## Mg$_3$Cd$_3$Se$_2$Te$_4$ (P3m1, #156), (0001) in-plane biaxial strain of +1%, no out-of-plane cell relaxation
GLLB-SC results
calculated smallest direct gap: 1.985 eV

## Ti-Nb-Ru-Al compound TiNb$_2$Ru$_5$Al$_2$ (P4/mmm, #123)
r2SCAN results
phonon-induced electrical resistivity parallel to the basal plane at 300 K: 13.26 μΩ cm
phonon resistivity ρ$_{ph}$ parallel to c at T = 300 K: 42.34 μΩ cm
electron-phonon coupling constant λ: 0.373
electron mean free path (EMFP) at 300 K: 15.08 nm

## barium silver sulfide BaAg$_2$S$_2$ (I4/mmm, #139)
PET-OMAD-S (machine-learned potential) results
elastic modulus C$_{44}$: 18.94 GPa
ν (Hill average): 0.316
polycrystalline P-wave velocity: 3.850 km/s
shear sound speed (polycrystalline): 1.998 km/s
elastic Debye temperature θ$_D$: 238.9 K

## Ba2ScO3 (Immm), -0.75% uniaxial strain along [001]
HSE06 results
cell volume per atom: 18.3 Å³/atom

## WSSe (P-3m1)
PBEsol on HSE06 bands+SOC results
μ$_h$ (⊥ c, 300 K): 402.2 cm2/V·s
μ$_h$ (strain-plane average, 300 K): 402.2 cm2/V·s

## Sc-Nb compound ScNb$_3$ (P6$_3$/mmc, #194)
BEEF-vdW results
DOS within ~0.2 eV of E$_F$: 1.344 states/eV per atom

## C15 ZrCo2 (Fd-3m), -1.6% uniaxial strain along [001]
MS2 results
cell volume per atom: 13.1 Å³/atom
observed: unstrained ZrCo2 (Fd-3m): volume 13.89 Å³/atom (diffraction)

## Ni-Co-In compound NiCo$_2$In$_3$ (P4/mmm, #123)
PBEsol results
magnetization M: 0.20 μB/atom

## tantalum(IV) sulfide (R$\bar{3}$m, #166), -2.4% equibiaxial strain in (0001)
HSE06+D3(BJ) results
cell volume per atom: 17.7 Å³/atom
observed: unstrained TaS2 (Fmm2): volume 35.06 Å³/atom (diffraction)

## Ti$_3$VC$_2$N$_2$ (P4mm, #99)
MS1 results
DOS within ~0.2 eV of E$_F$: 0.348 states/eV per atom

## CdAsSe$_3$ (R$\bar{3}$, #148)
HSE06+D3(BJ) results
cell volume per atom: 24.4 Å³/atom

## barium copper sulfide Ba$_2$Cu$_3$S$_5$ (Cmmm, #65)
PBEsol results
DOS within ~0.2 eV of E$_F$: 0.331 states/eV per atom
shear modulus (VRH average): 16.68 GPa
modulus of elasticity (Hill average): 45.36 GPa
ν (Hill average): 0.360
polycrystalline P-wave velocity: 4.110 km/s
shear sound speed (polycrystalline): 1.923 km/s

## ordered Hg$_{0.6}$Zn$_{0.4}$S (R3m, #160), lattice fixed to that of Hg$_3$Zn$_2$Se$_5$
LDA results
calculated band gap: 0.00 eV

## Ga$_2$AlBN$_4$ (P$\bar{4}$2m, #111)
PET-OMAD-S (machine-learned potential) results
remark: without LO-TO splitting
maximum zone-center phonon frequency (no LO-TO splitting): 753 cm⁻¹

## Sc3Ag2 (P-3m1)
HSE06 results
DOS within ~0.2 eV of E$_F$: 0.727 states/eV per atom

## Zn$_2$SiSeS$_3$ (P1, #1)
HSE06 results
remark: doubtful
directional harmonic mean hole mass ⟨1/m$_h$*⟩⁻¹: 0.700 m₀